Computed values

* orthorhombic HfW3S4O4 [Cmmm, #65]: MACE-MPA-0 (machine-learned potential) (remark: doubtful: it relaxed to a cell whose proportions differ from the given one's by over 8%) frequency of the lowest Γ-point optical mode (negative values denote imaginary frequencies) 44.26 cm-1
* orthorhombic PbZnSSe [Pmm2, #25]: WC (remark: doubtful: it includes the strain energy of another functional's geometry) formation energy from the elements -0.41 eV atom⁻¹
* cubic ordered Mg0.75Cd0.25O [Pm-3m, #221], under 6 GPa: LDA calculated bandgap 1.19 eV
* rhombohedral ordered Cd0.5Zn0.5MnTe2 [R3m, #160], ε = +1.6% along [11-20], all other strain components zero: PW91 directional harmonic mean hole mass ⟨1/mh*⟩⁻¹ 0.203 mₑ, maximum spin magnetic moment on a single atom 4.723 μ_B
* trigonal ordered WSe1.25Te0.75 [P3m1, #156], -3.6% isotropic strain within the (0001) plane: GLLB-SC calculated bandgap 0.92 eV
* hexagonal TaVSe2Te2 [P-6m2, #187], in the unit cell of TaNbSe2Te2: LDA calculated bandgap 0.00 eV
* In2AlP2As [I-4m2]: LDA (remark: without LO-TO splitting) maximum zone-center phonon frequency (no LO-TO splitting) 402 cm-1
* trigonal Ga2AlPAs2 [P3m1, #156]: r2SCAN directional harmonic mean hole mass ⟨1/mh*⟩⁻¹ 0.184 mₑ
* PbTiO2Se [P4/mmm]: MACE-MPA-0+D3(BJ) (machine-learned potential) single-crystal elastic constant C44 24.33 GPa, Poisson's ratio (Voigt–Reuss–Hill average) 0.284, polycrystalline P-wave velocity 4.914 km s⁻¹, vt (polycrystal) 2.699 km s⁻¹, Debye characteristic temperature from elastic data 354.2 K
* rock-salt AgF: PW91 mean atomic volume 15.6 Å³ per atom; vs experiment: volume = 14.89 Å³/atom (diffraction)
* Ti2Au3In3 [Amm2]: PBE (remark: doubtful: it includes the strain energy of another functional's geometry) formation energy from the elements -0.17 eV atom⁻¹
* rhombohedral EuPbS2 [R-3m, #166], ε_biax = -4.5% in the (0001) plane, all other strains zero: PBE average nearest-neighbor distance 2.867 Å, minimum first-shell coordination distance d_min of Eu 2.842 Å, longest Eu–neighbour distance in the first coordination sphere 2.842 Å
* monoclinic GeTi2O6 [C2, #5]: PBE (remark: doubtful) effective mass of electrons 1.81 mₑ
* hexagonal AuNiSn2 [P-6m2, #187]: PBE mean atomic volume 20.4 Å³ per atom
* rhombohedral ordered SnS0.5Se0.5 [R-3m, #166], in the unit cell of Ge2SSe: r2SCAN (remark: doubtful) calculated bandgap 0.15 eV
* orthorhombic NbW2O8 [Cmmm, #65]: PW91 formation energy from the elements -2.30 eV atom⁻¹
* Na6SbBi [P-6m2], +1% uniaxial strain along [1-100], other dimensions held: LDA E_strain 0.393 meV atom⁻¹, axial stress under uniaxial loading (tensile positive) 0.419 GPa
* ScInO3 [R32], -1% biaxial strain in the (0001) plane: r2SCAN cell length a 5.369 Å, c-axis lattice parameter 14.68 Å, theoretical density 5.651 g/cm³, average nearest-neighbor distance 2.093 Å, minimum first-shell coordination distance d_min of O 2.071 Å, longest O–neighbour distance in the first coordination sphere 2.264 Å
* monoclinic ordered Ga0.2Al0.8Sb [Cm, #8], -1.2% isotropic strain within the (100) plane: PBE directional harmonic mean hole mass ⟨1/mh*⟩⁻¹ 0.141 mₑ, E_strain 2.762 meV atom⁻¹, average in-plane normal stress (+ tensile, − compressive) -1.228 GPa
* tetragonal CuNiSn [I4/mmm, #139]: r2SCAN (remark: doubtful: it includes the strain energy of another functional's geometry) formation energy from the elements -0.07 eV atom⁻¹
* tetragonal RhPtAl2 [P4/mmm, #123]: PBE electronic DOS in a window of about ±0.2 eV centered on the Fermi energy 0.412 states/eV per atom, avg. Fermi velocity vF 5.795 10⁵ m/s, single-crystal elastic constant C11 200.6 GPa, single-crystal elastic constant C12 214.6 GPa, single-crystal elastic constant C13 147.4 GPa, single-crystal elastic constant C33 301.1 GPa
* trigonal Al3BN4 [P3m1, #156]: LDA formation energy from the elements -1.44 eV atom⁻¹
* tetragonal SrBiNO2 [I4/mcm, #140], under 2.5 GPa: PBE mean atomic volume 15.6 Å³ per atom
* monoclinic PtPd2NiSi4 [Pm, #6], +0.75% isotropic strain within the (001) plane: PBEsol mean atomic volume 14.1 Å³ per atom
* cubic perovskite CsPbBr3: PBE cell length a 5.995 Å, theoretical density 4.469 g/cm³, average nearest-neighbor distance 3.246 Å; vs experiment: a = 5.874 Å (cubic perovskite); CsPbBr3 (orthorhombic, Pnma): density = 4.87 g/cm³ (300 K)
* Pb2ZnSe2Te [Immm]: LDA (remark: doubtful) electronic DOS in a window of about ±0.2 eV centered on the Fermi energy 0.108 states/eV per atom
* SnBi2Te4, 2D form: PBEsol formation energy from the elements -0.21 eV atom⁻¹
* monoclinic GaAlO3 [Cm, #8], +2% isotropic strain within the (100) plane: PBE mean atomic volume 10.5 Å³ per atom
* tetragonal ordered Li3OCl0.5Br0.5 [P4/mmm, #123], ε_[001] = +1.2%, uniaxial: LDA E_strain 0.432 meV atom⁻¹, axial stress under uniaxial loading (tensile positive) 1.054 GPa
* rhombohedral Au6CdZrSe6 [R3, #146], -0.75% isotropic strain within the (0001) plane: PBEsol E_strain 0.363 meV atom⁻¹, average in-plane normal stress (+ tensile, − compressive) -0.237 GPa
* GaAs: revTPSS mean atomic volume 22.8 Å³ per atom; vs experiment: volume = 22.59 Å³/atom (diffraction)
* tetragonal SnCdO2 [P4mm, #99]: PBEsol effective mass of electrons 0.36 mₑ